{"compound": "Cs5Ge2TeS6", "space_group": "C2/m", "method": "r²SCAN", "crystal density [g/cm3]": 3.43, "energy relative to the most stable decomposition products [meV per atom]": 28, "cohesive energy (E_coh) [eV per atom]": 3.34}
{"compound": "(201)-oriented As2Se3 surface", "space_group": "C2/m", "method": "r2SCAN+D4", "specific surface energy [J m⁻²]": 0.20}
{"compound": "LaB3O6", "space_group": "C2/c", "system": "spin-unpolarized", "experiment": "LaB3O6 (C2/c): volume 10.60 Å³/atom (diffraction)", "method": "r²SCAN", "V/N [A^3/atom]": 10.6}
{"compound": "(010)-oriented Hg2CdTe2S surface", "space_group": "Cmc21", "method": "r2SCAN+rVV10", "specific surface energy [J m⁻²]": 0.30}
{"compound": "PtHg", "space_group": "P63/mmc", "method": "r²SCAN", "crystal density [g/cm3]": 15.81, "cohesive energy (E_coh) [eV per atom]": 3.00, "DOS at the Fermi level [per eV per atom]": 0.461}
{"compound": "Cs10MoAs14O3SI2", "space_group": "P1", "method": "r2SCAN+rVV10", "crystal density [g/cm3]": 4.13, "energy relative to the most stable decomposition products [meV per atom]": 28, "cohesive energy (E_coh) [eV per atom]": 3.28}
{"compound": "Li2MgFeO4", "space_group": "Pmn21", "method": "r2SCAN+U", "maximum local moment m_max [Bohr magnetons]": 3.17, "μ_0M_s [T]": 0.54, "min(E_non-FM) − EFM [meV per magnetic atom]": 4}
{"compound": "Cr5C2Se", "space_group": "Cmmm", "method": "r²SCAN", "formation energy per atom [eV per atom]": -0.06}